According to r2SCAN+rVV10, AuInTe2 (I-42d) has a computed band gap of 0.00 eV.
According to hybrid DFT (HSE06), Sr3(BO3)As (P63/mmc) has a computed band gap of 2.81 eV.
At the DD-RSH-CAM with spin-orbit coupling level, Sc6MoO12 (R-3) shows a computed band gap of 4.63 eV.
According to r2SCANh, BaMg17Zn18Se18S18 (P3m1) has a computed band gap of 3.11 eV.
At the r2SCANh level, HfSn15O32 (Fmmm) shows a computed band gap of 3.00 eV.
At the hybrid DFT (HSE06) level, BaCo2B2 (I4/mmm) shows a computed band gap of 0.00 eV.
At the hybrid DFT (HSE06) level, Sb2OSe2 (P4/nmm) (remark: without spin-orbit coupling) shows a computed band gap of 0.15 eV.
At the hybrid DFT (HSE06) level, Rb2MgBr4 (I4/mmm) shows a computed band gap of 5.04 eV.
At the hybrid DFT (HSE06) level, PbSb2O6-type strontium metaantimonate (P-31m) shows a computed band gap of 4.88 eV. Measurements on it find a band gap of 5.0 eV (powder, optical).
According to r2SCAN+D4, Ta2Te (P4/nmm) has a computed band gap of 0.00 eV.
According to evGW0, zincblende zinc selenide (F-43m) has a computed band gap of 2.93 eV. In experiments on it, the band gap is 2.8 eV (0 K).
According to hybrid DFT (HSE06), NaIrSe2 (P-3m1) has a computed band gap of 1.80 eV.